| Formula | Symmetry | Case | Functional | Remark | Volume per atom [Å^3/atom] | experimental value |
|---|---|---|---|---|---|---|
| rhombohedral Al2InGaO6 | R3, rhombohedral | - | SevenNet-0 (machine-learned potential) | - | 10.0 | - |
| orthorhombic Ru2Cl3Br3 | Amm2, orthorhombic | ε_biax = +0.8% in the (001) plane | rVV10 | - | 24.8 | - |
| tetragonal SrSnO3 | - | ε_biax = -3% in the (100) plane | rigid-ion Morse (force field) | - | 12.9 | unstrained SrSnO3 (Pnma): volume 13.13 Å³/atom (diffraction) |
| tetragonal K2ZrMoO6 | P4/mmm, tetragonal | - | DFT (PBE) | - | 13.6 | - |
| monoclinic Hf2TiVO8 | Pm, monoclinic | - | PET-OMat-S (machine-learned potential) | - | 18.8 | - |
| tetragonal SiO2 | I4_1/amd, tetragonal | ε_biax = +3% in the (100) plane | BKS (force field) | - | 8.5 | unstrained SiO2 (P3221): volume 12.56 Å³/atom (298 K, diffraction) |
| rhombohedral Si3C | R3m, rhombohedral | at p = 20 GPa | r2SCAN meta-GGA | doubtful: it relaxed to a cell whose proportions differ from the given one's by over 8% | 12.6 | - |
| Ti2ZrMoC4 | C2/m | +0.75% biaxial strain in the (001) plane | r2SCAN meta-GGA | - | 11.0 | - |